fcc Zr by r²SCAN -> mean atomic volume 23 Å³/atom [lab value: Zr (Im-3m): volume 23.72 Å³/atom (diffraction)]
In4Ga3AlN8 [Pm], +2% biaxial strain in the (001) plane by PET-OMAD-S (machine-learned potential) -> E(ε) − E(0) 7.744 meV/atom, mean in-plane stress σ∥ (positive = tensile) 4.675 GPa
rhombohedral TaTiC2 [R-3m, no. 166], under uniaxial strain of +1.2% in the [1-100] direction by PBE -> average DOS within approximately ±0.2 eV of the Fermi level 0.302 states/eV per atom, Fermi velocity averaged over the Fermi surface 6.561 10⁵ m/s, E(ε) − E(0) 2.258 meV/atom, uniaxial stress (tension positive) 5.798 GPa
ScCu3Se3 [R-3], at 15 GPa by HSEsol -> computed band gap 1.4 eV